ordered Sr₀.₅Ca₀.₅ZrO₃ (space group Fm3̄m, #225)
functional: r2SCAN
calculated Eg (direct): 3.900 eV

CaZn₃O₄ (space group R3m, #160), -1.2% axial strain in the [112̄0] direction
functional: PBEsol
mean atomic volume: 12.9 Å³ per atom

Ir₃Pt (space group Cmmm, #65), +1.6% axial strain in the [100] direction
functional: PBE
average DOS within approximately ±0.2 eV of the Fermi level: 1.308 states/eV per atom
energy difference ΔE with respect to the unstrained lattice: 5.069 meV atom⁻¹
uniaxial stress σ (positive in tension): 6.502 GPa

FeGeSi (space group Cmmm, #65), (001) biaxial strain, ε = -3%
functional: PET-OMat-S (machine-learned potential)
energy difference ΔE with respect to the unstrained lattice: 26.87 meV atom⁻¹
average of the two in-plane principal stresses (tension taken as positive): -11.20 GPa

orthorhombic lanthanum lutetium oxide, 4 GPa
functional: PBE0@PBE
calculated Eg (direct): 8.283 eV
experiment: LaLuO3 (Pnma): optical gap = 5.6 eV (at an unstated temperature, on a single crystal)

TaNbN2 (space group P3m1)
functional: MACE-MPA-0 (machine-learned potential)
compression modulus: 227 GPa

Sn₃S₄Se₂, freestanding sheet
functional: HSE06@PBE
remark: doubtful
IP: 6.59 eV

TiNbGe₂Si₂ (space group F222, #22), -1% axial strain in the [010] direction
functional: revPBE
average DOS within approximately ±0.2 eV of the Fermi level: 0.267 states/eV per atom